Within r2SCAN+D3(BJ)-ATM, MgRb2I3Cl [Immm, No. 71] is found to have an average ε∞ of 3.070 and a polarization-averaged long-wavelength refractive index of 1.752.

Within r2SCAN, CdRhHf4 [P4/mmm, No. 123] is found to have a basal-plane ρe-ph at 300 K of 24.84 μΩ·cm, a phonon-limited resistivity along the c axis at 300 K of 74.25 μΩ·cm, an electron-phonon interaction constant lambda of 0.396 and an electron mean free path λ (300 K) of 5.366 nm.

In2AlGaP2Sb2 [Cm] (-2.4% biaxial strain in the (010) plane) was studied in revTPSS, where its calculated Eg^dir equals 0.748 eV.

Within r2SCAN, K4H3F [I4/mmm] (at 6 GPa) is found to have a static k value of 5.0.

Within HSE06, MoPt2-type Pt2V (biaxially strained by +1% in the (001) plane) is found to have a density of states N(E) averaged over approximately EF ± 0.2 eV of 0.498 states/eV per atom, an average band velocity magnitude at EF of 6.439 10⁵ m/s, a ΔE vs. the undeformed cell of 4.252 meV per atom and a mean in-plane normal stress in the tension-positive convention of 4.700 GPa.

Within PBEsol, RhLaGe [P-6m2, No. 187] is found to have a density of states N(E) averaged over approximately EF ± 0.2 eV of 0.843 states/eV per atom, an average band velocity magnitude at EF of 3.715 10⁵ m/s, a G_VRH of 12.00 GPa, a VRH Young's modulus of 34.63 GPa, a stiffness matrix element C11 of 148.8 GPa and a stiffness matrix element C12 of 142.9 GPa.

Within r2SCAN, GaYLaSi [Amm2, No. 38] is found to have a formation energy of -0.79 eV atom⁻¹.

Cu4CdSrO6 [Pmm2, No. 25] was studied in PBEsol, where its mass density equals 6.120 g/cm3, its average nearest-neighbour interatomic distance equals 1.955 Å, its cell parameter a equals 3.956 Å, its b-axis lattice constant equals 10.63 Å, its unit-cell parameter c equals 3.550 Å and its mean bond length at the Sr site for 8-fold coordination equals 2.644 Å.

Within HSE12s, Pt2PdCoN [P4/mmm, No. 123] (remark: doubtful: it relaxed to a cell whose proportions differ from the given one's by over 8%) is found to have a magnetic moment per atom of 0.63 μ_B/atom.

Within revPBE0, Li2RbAs [Fm-3m, No. 225] is found to have a volume of 22.2 Å³/atom.

Mg4La [I4/m] was studied in LDA, where its calculated energy gap equals 0.00 eV.

Ge11C5 [P3m1, No. 156] was studied in PBEsol, where its calculated energy gap equals 0.00 eV.

NiNbTa [Fmmm, No. 69] was studied in SevenNet-l3i5 (machine-learned potential), where its B0 equals 210 GPa.

Ga2SrB2O7 [R32, No. 155] was studied in LDA, where its calculated Eg^dir equals 3.890 eV.

Within PET-MAD-S 1.6 (machine-learned potential), Cu2RhTi [P4/mmm, No. 123] is found to have a frequency of the lowest Γ-point optical mode (negative values denote imaginary frequencies) of 145.4 cm-1.

ordered Mg0.75Cd0.25F2 [Immm, No. 71] was studied in optB86b-vdW (remark: doubtful: it includes the strain energy of another functional's geometry), where its formation energy equals -3.33 eV atom⁻¹.

MnGa4 [Im-3m] (-1% biaxial strain in the (111) plane) was studied in PBEsol, where its volume equals 16.6 Å³/atom.

NaYO2 [P63/mmc] was studied in vdW-DF-cx, where its calculated energy gap equals 4.03 eV.

Within r2SCAN, In2YKI3Cl3 [P1, No. 1] is found to have a volume of 38.8 Å³/atom.

Within PBEsol, CuAu-type IrNb is found to have a volume of 15.6 Å³/atom. Measurements on IrNb (P4/mmm) find a volume of 15.67 Å³/atom (diffraction).

Cd2Li2PSb [R3m, No. 160] was studied in r2SCAN, where its volume equals 21.8 Å³/atom.

Within r2SCAN, AlYO3 [Pnma, No. 62] (+2.4% uniaxial deformation along [100]) is found to have a volume of 10.3 Å³/atom. Measurements on unstrained AlYO3 (P63/mmc) find a volume of 12.34 Å³/atom (diffraction).

SnPb5S5Se [P3m1, No. 156] was studied in LDA, where its formation energy equals -0.66 eV atom⁻¹.

NiPt2W [I4/mmm, No. 139] was studied in r2SCAN (remark: without LO-TO splitting), where its highest Γ-point phonon frequency equals 211 cm-1.